Within revPBE, MnPtNi6 (Pmm2) (on the lattice of MnCoNi6) is found to have a magnetic moment per atom of 0.9 Bohr magnetons per atom.
Within SevenNet-l3i5+D3(BJ) (machine-learned potential), SnC3O8 (C2) (remark: without LO-TO splitting) is found to have a highest optical phonon frequency at Γ of 1205 1/cm.
YGaN2 (P3m1) was studied in DFT-r2SCAN (remark: without LO-TO splitting), where its highest optical phonon frequency at Γ equals 645 1/cm.
Within PW91, BeSc2P2S (P-6m2) is found to have a theoretical minimum direct band gap of 1.145 eV.
Within RPBE, LaMn2SbBi (P3m1) is found to have a magnetic moment per atom of 0.0 Bohr magnetons per atom.
Within DFT (LDA), Ga3AlP3As (Cm) (+3% biaxial strain in the (001) plane, other dimensions held) is found to have an average electron effective mass of 0.09 m_e.
A sheet of GeS was studied in DFT-PBEsol, where its VBM depth below vacuum equals 4.6 eV.
Ag11CuSn4 (Amm2) (+0.8% biaxial strain in the (001) plane) was studied in DFT-PBE, where its maximum distance from Sn to its first-shell neighbors equals 3.119 Å and its εzz (z normal to the (001) plane) equals -1.125 %.
Cd2STe (Cm) (+2% biaxial strain in the (010) plane) was studied in Stillinger-Weber (force field), where its strain energy per atom equals 6.837 meV/atom and its average in-plane normal stress (+ tensile, − compressive) equals 1.846 GPa.
Within GW (G0W0 from PBE), calcite-type InBO3 is found to have a theoretical band gap of 4.9 eV. When it is measured, the band gap is 5.4 eV (powder).
TaMoSe2Te2 (P3m1) (+0.8% biaxial strain in the (0001) plane) was studied in WC, where its mean density of states in a window of roughly ±0.2 eV centred on EF equals 0.510 states/eV per atom.
MnFeCoNi5 (Pmmm) was studied in SevenNet-0 (machine-learned potential), where its cell volume per atom equals 11 Å³/atom.
Within DFT-PBEsol, OsRuAs4 (P2/m) is found to have an average electron effective mass of 0.32 m_e.
CdZnSSe (P3m1) was studied in DFT-PBE, where its formation energy per atom equals -0.7 eV per atom.
Within DFT-PBEsol, Mo2Co2NiSi4 (P3m1) (-1.5% biaxial strain in the (0001) plane) is found to have a cell volume per atom of 13 Å³/atom.
Within DFT-PBE, ScCoSn (Pnma) is found to have a cell volume per atom of 18 Å³/atom.
Within MACE-MPA-0 (machine-learned potential), GaAl5N3P3 (Cm) is found to have a bulk modulus K of 109 GPa.
MgSnO2 (Pm) was studied in PET-MAD-S 1.6+D3(BJ) (machine-learned potential), where its cell volume per atom equals 17 Å³/atom.
Within Stillinger-Weber (force field), Cd2HgZnS4 (P3m1) (+0.8% biaxial strain in the (0001) plane) is found to have a cell volume per atom of 24 Å³/atom.
Within MS2, CoNi3Al4 (R3) (on the lattice of CoNi3Si4) is found to have a mean density of states in a window of roughly ±0.2 eV centred on EF of 0.589 states/eV per atom.
CuIn2Al3O8 (Cm) was studied in DFT-r2SCAN (remark: doubtful), where its mean density of states in a window of roughly ±0.4 eV centred on EF equals 0.096 states/eV per atom.
bcc Fe was studied in DFT-PBEsol, where its cell volume per atom equals 11 Å³/atom. Measurements on it find a volume of 11.78 Å³/atom (298 K, diffraction).
Within PET-OMat-S (machine-learned potential), AuCuNiSn (Pmm2) is found to have a softest optical mode frequency at q = 0 (negative if unstable) of 47.46 1/cm.
Within BLYP, Ca2LaNbO6 (P4/mmm) is found to have a cell volume per atom of 17 Å³/atom.